Simulation summary

crystal; symmetry; case; functional; remark; result; expt.
Zn₃PbS₂Se₂; Pm, monoclinic; same cell size and shape as HgZn₃S₂Se₂; hybrid DFT (HSE06); -; computed smallest direct gap 2.610 eV; -
ZrPtSn; F-43m; +1.5% uniaxial strain along [001]; DFT (r2SCAN); -; lowest optical phonon at the zone centre (negative if imaginary) 162.1 cm⁻¹; -
Al₃InP₃Sb; P3m1, trigonal; -; SevenNet-0 (machine-learned potential); -; volume 24.1 Å³ per atom; -
Zn₄Au₂Pt₃Rh₃; I4/mmm, tetragonal; [001] axis strained uniaxially by -0.8%; DFT (r2SCAN); -; mean transverse strain 0.378 %; -
chalcopyrite zinc germanium arsenide; I4̄2d, tetragonal; +1.2% (001) biaxial strain; Hartree-Fock; -; volume 24.4 Å³ per atom; unstrained ZnGeAs2 (I-42d): volume = 22.40 Å³/atom (diffraction)
ZnCa₃O₄; Pm, monoclinic; -; rigid-ion Morse (force field); -; bulk modulus 89 GPa; -
AlGa₂PAs₂; I4̄m2, tetragonal; -; DFT (r2SCAN); -; energy of formation -0.53 eV per atom; -
CrBiScCuO₆; Cm, monoclinic; -; DFT (PBEsol); -; "density of states within about 0.4 eV of the Fermi level 0.356 states/eV per atom; spin polarisation near the Fermi level 74.95 %; largest spin moment on one atom 1.544 μB"; -
Zr3Co; Cmcm; +0.75% shear strain between [010] and [001]; DFT (PBEsol); without LO-TO splitting; top optical phonon 220 cm⁻¹; -
Pt₂Pd₆Zr; Immm, orthorhombic; -; AM05; doubtful: it includes the strain energy of another functional's geometry; energy of formation -0.45 eV per atom; -
Ti3VC3N; Amm2; -; SevenNet-l3i5 (machine-learned potential); without LO-TO splitting; top optical phonon 675 cm⁻¹; -
diboron trisulfide; Cmc2₁, orthorhombic; [100] axis strained uniaxially by -0.5%; r2SCAN+D3(BJ); -; static permittivity 8.0; -